Computed values

According to CHGNet 0.3.0 (machine-learned potential), CoZnOTe (P3m1, trigonal) has a lowest zone-centre optic mode frequency (negative when imaginary) of 39.44 cm⁻¹.

At the PBE+D3(BJ) level, TiSe2 (P-3m1) (on the lattice of HfSe2) shows a mean Fermi velocity ⟨vF⟩ of 2.609 10⁵ m/s, a G_VRH of 16.08 GPa, a Hill-averaged Young's modulus of 34.73 GPa, an elastic stiffness c11 of 73.71 GPa, an elastic stiffness c12 of 7.12 GPa and an elastic stiffness c13 of -0.51 GPa. In experiments on unstrained TiSe2 (P-3m1), the C11 is 120 GPa and the C12 is 42 GPa.

At the LDA level, MoSTe (R3m, rhombohedral) shows a G_VRH of 42.44 GPa, a Hill-averaged Young's modulus of 105.0 GPa, an elastic stiffness c11 of 190.1 GPa, an elastic stiffness c12 of 51.08 GPa and an elastic stiffness c13 of 26.59 GPa.

According to GLLB-SC, scandium aluminum nitride (ScAlN₂) (P4/mmm, tetragonal) (ε_biax = +2.4% in the (100) plane) has a theoretical Eg of 2.16 eV.